{"compound": "ZrSi2N4", "space_group": "P63/mmc", "system": "no spin", "method": "DFT (r2SCAN)", "volume [Å³/atom]": 11}
{"compound": "monoclinic La2S10ScZr4", "space_group": "C2/m", "method": "DFT (r2SCAN)", "density [g/cm³]": 4.66, "energy above competing phases [meV/atom]": 22, "cohesive energy [eV/atom]": 5.88, "states at Fermi level [per eV per atom]": 0.21}
{"compound": "tetragonal AgCuGeS4Sr", "space_group": "I-4", "method": "hybrid DFT (HSE06)", "calculated band gap [eV]": 1.9}
{"compound": "MoNiBi4", "space_group": "P21212", "system": "(101) surface", "method": "r2SCAN+rVV10", "work function [eV]": 4.1}
{"compound": "monoclinic In24ORa27RbSe19", "space_group": "Cm", "method": "r2SCAN+rVV10", "density [g/cm³]": 6.65, "energy above competing phases [meV/atom]": 28, "cohesive energy [eV/atom]": 3.72, "states at Fermi level [per eV per atom]": 0.11}
{"compound": "rhombohedral yttrium oxyfluoride", "space_group": "R-3m", "method": "hybrid DFT (HSE06)", "calculated band gap [eV]": 6.6, "observed": "band gap = 7.2 eV (powder)"}
{"compound": "I-copper tungsten sulfide", "method": "HSE06+D3", "formation energy [eV/atom]": -0.4}
{"compound": "orthorhombic AsClO4Sr2", "space_group": "Cmce", "method": "a search for surface states (r2SCAN)", "calculated reach of empty surface states into the gap [eV]": 0.00, "calculated reach of filled surface states into the gap [eV]": 0.13, "calculated part of the gap that surface states fill [eV]": 0.13}
{"compound": "rhombohedral CsNdSe2", "space_group": "R-3m", "method": "the study of doping limits (r2SCAN+rVV10, against HSE06's band edges)", "p-type doping limit above the valence-band top [eV]": -0.29, "n-type doping limit below the conduction-band bottom [eV]": -0.93, "higher doping limit [eV]": -0.29}
{"compound": "trigonal B12CaHf4Mo4Sn3", "space_group": "P-3m1", "method": "DFT (PBEsol)", "bulk modulus [GPa]": 125}
{"compound": "La4CuAl3O12", "space_group": "P-1", "system": "neutral O vacancy", "method": "DFT (r2SCAN)", "change of the net moment by a vacancy [μB]": 0.00}
{"compound": "tetragonal Ba26NO26Sc", "space_group": "I4mm", "method": "r2SCAN0", "net magnetic moment [μB/atom]": 0.0}
{"compound": "rhombohedral Al2CGa2 (01-18)", "space_group": "R-3m", "method": "DFT (r2SCAN)", "work function [eV]": 4.0}
{"compound": "TiMn", "space_group": "Pm-3m", "method": "DFT (r2SCAN)", "remark": "the magnetic order is undecided", "net magnetic moment [μB/atom]": 0.5}
{"compound": "orthorhombic AgCu3O4 (2 0 1)", "space_group": "Pmmm", "system": "slab: large", "method": "DFT (r2SCAN)", "adsorption energy of F by r2SCAN [eV]": 0.51}
{"compound": "CsNa2BO3", "space_group": "Pmmn", "method": "DFT (r2SCAN)", "bulk modulus [GPa]": 54}
{"compound": "tetragonal AlHg4Rb8Si2Te16V", "space_group": "P-42m", "method": "hybrid DFT (HSE06)", "calculated band gap [eV]": 1.3}
{"compound": "CrB-type tantalum monoboride", "method": "DFT (PBEsol)", "volume [Å³/atom]": 11, "observed": "volume = 11.21 Å³/atom (diffraction)"}
{"compound": "RuSn2H6", "space_group": "Fm-3m", "method": "r2SCAN+rVV10", "density [g/cm³]": 5.94, "energy above competing phases [meV/atom]": 290, "cohesive energy [eV/atom]": 2.85}
{"compound": "ZrNiGe", "space_group": "Pnma", "system": "(201) surface, no spin", "method": "DFT (r2SCAN)", "surface energy [J/m2]": 2.1}
{"compound": "orthorhombic Cu3NiO6", "space_group": "Cmmm", "method": "DFT (r2SCAN)", "volume [Å³/atom]": 10}
{"compound": "Y4SbTe4", "space_group": "I4/m", "method": "DFT (PBEsol)", "net magnetic moment [μB/atom]": 0.0}
{"compound": "trigonal K3MoO5", "space_group": "P3m1", "method": "r2SCAN+U", "volume [Å³/atom]": 19}
{"compound": "trigonal CSe2V2 (0001)", "space_group": "P-3m1", "method": "DFT (r2SCAN)", "surface energy [J/m2]": 0.0}